compound; space group; system; expt.; method; remark; result
Au6In; R-3; -; -; PBEsol; -; "reflectance at 589 nm 62.22 %; refractive index at 589 nm 1.194; extinction coefficient at 589 nm 2.797; refractive index at 193 nm 1.754; extinction coefficient at 193 nm 1.738"
Sc4MgCaO8; R3m; neutral V_Sc (6-fold site), pure-element reservoirs, 28-atom supercell; -; PBEsol; -; formation energy 13.0 eV
Ni2TiHfSi8; P1; neutral V_Si (site 7 of 8), supercell of 36 atoms; -; r2SCAN; -; "mean outward shift of the defect site's first shell of neighbours 0.037 Å; largest shift of a host atom 0.102 Å"
Mo5Ta3; P4/mmm; neutral V_Ta (site 2 of 2), supercell size: 32 atoms, chemical potential limit: Ta-rich; -; r2SCAN; -; formation energy 5.0 eV
Ta2BP; P63/mmc; -; -; HSE06; -; density of states within about 0.2 eV of the Fermi level 0.172 states/eV per atom
Ag3TeS3; P21/m; (001) slab, 8.1 Å thick; -; rev-vdW-DF2; doubtful: it includes the strain energy of another functional's geometry; surface energy 0.5 J/m²
Hg2Cd3S4Se; I-4m2; -; -; PBEsol; -; formation energy -0.5 eV per atom
MgZnTi2O6; R3; -; -; RPA@r²SCAN; doubtful: it includes the strain energy of another functional's geometry; formation energy -2.9 eV per atom
MnRbCs2O4; Imm2; -; -; HISS; -; largest spin moment on one atom 1.706 μB
Ga5NPAs3; Cm; (010) surface, 7.6 Å film; -; SG4; doubtful: it includes the strain energy of another functional's geometry; surface energy 0.6 J/m²
AuPt2; P-3m1; (0001) slab, 13.9 Å thick; -; r²SCAN+SOC; -; surface energy 1.5 J/m²
AlGaPSb; Cm; -; -; r²SCAN+SOC; -; mean electron effective mass 0.23 electron masses
In6AgAuNi4; P2/m; neutral Au_In (next to 1 Ag, 1 Au, 3 In and 4 Ni), pure-element reservoirs, 36-atom supercell; -; HSE06; doubtful: it includes the strain energy of another functional's geometry; formation energy 0.7 eV
MnTl2Cl2Br4; I4/mmm; (101) slab, 17.1 Å thick; -; SevenNet-0 (machine-learned potential); -; surface energy 0.0 J/m²
Ag10LaSr; Pmmm; Au_Ag (site 2 of 5), 1/20 substitution; -; HSE06; -; density of states within about 0.4 eV of the Fermi level 0.417 states/eV per atom
ScMo2AlIn3; Fmm2; -; -; r2SCAN; -; "density 7.540 g/cm³; mean distance to the nearest neighbour 2.769 Å; lattice constant a 5.530 Å; lattice constant b 9.721 Å; lattice constant c 9.969 Å; mean distance from Al to its 9 nearest neighbours 2.820 Å"
CrNa2F4; P21/c; -; volume = 12.92 Å³/atom (diffraction); r2SCAN; -; volume 13 Å³ per atom
Pd4In3; R-3; Zn substituting for In, 1 in 12; -; BEEF-vdW; doubtful: it includes the strain energy of another functional's geometry; substitution energy 0.1 eV
IrFe4; -; thin film exposing the (110) face, thickness ≈ 9 Å, indexed as {310} in the underlying cubic cell; -; GAM; -; "density of states within about 0.2 eV of the Fermi level 0.742 states/eV per atom; spin polarisation near the Fermi level -54.48 %; largest spin moment on one atom 3.116 μB"
Ti4Al5; I4/mmm; -; -; PBEsol; -; density of states within about 0.2 eV of the Fermi level 0.832 states/eV per atom
Pd6Ca2Sb; C2/m; (100) slab, 14.2 Å thick; -; HSE06; -; work function 3.8 eV
ZnCdMgSe3; P3m1; (11-20) slab, 10.4 Å thick; -; rSCAN; -; ionization potential 6.1 eV
CaCu5-type LaNi5; P6/mmm; Zn substituting for Ni (6-fold site), 6.67% Zn; -; PBEsol; -; "spin polarisation near the Fermi level -20.00 %; net spin moment of the cell 2.763 μB; largest spin moment on one atom 0.242 μB"
ZnTi4N2; Cmcm; neutral V_Zn, pure-element reservoirs, 42-atom supercell; -; SCAN+rVV10; doubtful: it includes the strain energy of another functional's geometry; formation energy 1.9 eV
AlRu4Ta3; P4/mmm; (110) slab, 4.3 Å thick; -; HSE06; -; density of states within about 0.2 eV of the Fermi level 0.508 states/eV per atom
Pt4Rh4Ru; I4/mmm; (100) slab, 16.3 Å thick; -; r2SCAN; -; density of states within about 0.2 eV of the Fermi level 1.443 states/eV per atom
Ca10N4SeS3; P1; -; -; PBEsol; -; bulk modulus 63 GPa
Zr3RuO; Cmcm; (110) surface, 6.3 Å film; -; HSE06; -; work function 3.0 eV
hexagonal mercury(II) oxide; -; Ge_O, 1/12 substitution; -; HSE06+D3; -; "lattice constant a 3.685 Å; lattice constant c 8.958 Å; mean distance from the doped site to its 2 nearest neighbours 2.476 Å; change in volume per atom 6.425 %"
ZnCdSe2; Pmn21; (100) slab, 8.2 Å thick; -; PET-OMAD-S (machine-learned potential); -; surface energy 0.3 J/m²
NiPdF6; R-3; (11-20) slab, 12.3 Å thick; -; PBEsol; -; surface energy 0.8 J/m²
ThRuSi3; I4mm; -; -; PET-OMat-S (machine-learned potential); -; formation energy -0.7 eV per atom